compound, space group, system, theory, remark, V/N [Å^3/atom], measured
rock-salt NaF, Fm-3m, +2% uniaxial strain along [110], MACE-MPA-0 (machine-learned potential), -, 13.5, "unstrained NaF (Fm-3m): volume 12.44 Å³/atom (303 K, diffraction)"
A-site-ordered perovskite Co2LaBaO6, -, -, DFT (PBE), -, 11.7, -
tetragonal HfTiSr2O6, "P4/mmm, tetragonal", -, MACE-MPA-0 (machine-learned potential), -, 13.3, -
orthorhombic Mo2WTaGe4Si4, "Imm2, orthorhombic", P = 20 GPa, MACE-MPA-0 (machine-learned potential), -, 13.5, -
trigonal Ge2V2Te5, "P-3m1, trigonal", -, DFT-LDA, -, 24.5, -
tetragonal pentatantalum trisilicide, -, +2.4% isotropic strain within the (001) plane, rSCAN, -, 16.3, unstrained Ta5Si3 (I4/mcm): volume 15.76 Å³/atom (diffraction)
trigonal Ge11Si, "P3m1, trigonal", -, DFT-LDA, -, 22.1, -
cubic manganese telluride (MnTe), "Fm-3m, cubic", -, DFT (r2SCAN), not the ground state, 25.3, MnTe (P63/mmc): volume 25.20 Å³/atom (diffraction)
monoclinic Bi2In2Ni3, "C2/m, monoclinic", -1.2% isotropic strain within the (010) plane, DFT (PBEsol), -, 18.7, -
Ba3Al2Pb2, Immm, -, DFT (r2SCAN), -, 36.9, -
monoclinic Ti2CoRuSi8, "P2/m, monoclinic", -, PET-OMat-S (machine-learned potential), -, 15.2, -
trigonal ScLiS2, "P3m1, trigonal", +0.5% isotropic strain within the (0001) plane, CHGNet 0.3.0+D3(BJ) (machine-learned potential), -, 20.4, -
monoclinic NbTaSe5, "Cm, monoclinic", -3% uniaxial deformation along [001], MACE-MPA-0 (machine-learned potential), -, 33.2, -
tetragonal Ga8Co4Zr, "I4/mmm, tetragonal", -, DFT (PBE), -, 14.1, -
Zn3HgSe4, Pm, -, PET-OMat-S+D3(BJ) (machine-learned potential), -, 24.3, -
monoclinic FeCo, "P2_1/m, monoclinic", -, DFT (PBE), -, 11.4, FeCo (Pm-3m): volume 11.66 Å³/atom (diffraction)
monoclinic Sn4GeSi7, "Pm, monoclinic", -3% isotropic strain within the (001) plane, GFN1-xTB (tight binding), -, 24.2, -
monoclinic TiZr2SSe5, "Cm, monoclinic", P = 2 GPa, r²SCAN+D3(BJ), -, 22.7, -
orthorhombic Ti2CaBaO6, "Imm2, orthorhombic", +1% isotropic strain within the (001) plane, MACE-MPA-0+D3(BJ) (machine-learned potential), -, 12.4, -
tetragonal Al6Ir5Rh, "P4/mmm, tetragonal", -, DFT (PBEsol), -, 13.3, -
orthorhombic Ga4AsSb3, "Cmmm, orthorhombic", -, DFT (PBEsol), doubtful: it relaxed to a cell whose proportions differ from the given one's by over 8%, 21.3, -
hexagonal SnGe, "P6_3mc, hexagonal", -, DFT (PBEsol), -, 29.9, -
2H-tungsten ditelluride, "P6_3/mmc, hexagonal", -, rVV10, -, 26.6, -
rhombohedral NbTaAg2O6, "R3, rhombohedral", +1.2% isotropic strain within the (0001) plane, PET-MAD-S 1.6 (machine-learned potential), -, 12.3, -
rhombohedral Ga5P3As2, "R3m, rhombohedral", -0.75% isotropic strain within the (0001) plane, vdW-DF2, -, 23.8, -
rhombohedral Sn2SO3, "R-3m, rhombohedral", -, DFT (PBEsol), -, 16.5, -
epsilon-InSe, P-6m2, -2% biaxial strain in the (0001) plane, PBE+D3(BJ), -, 28.3, -
Ag3Cu3Sn2, Pm, -, PET-OMAD-S (machine-learned potential), -, 16.0, -
cubic carbon (C), "Fd-3m, cubic", -, DFT-LDA, -, 5.6, "volume 5.67 Å³/atom (323 K, diffraction)"
B2 ZrCu, -, -1% uniaxial deformation along [110], DFT (PBEsol), -, 16.7, -
trigonal HgPb5Se5Te, "P3m1, trigonal", -, DFT (PBEsol), -, 34.8, -
monoclinic In3Cu2, "C2/m, monoclinic", -, DFT (PBEsol), -, 18.9, -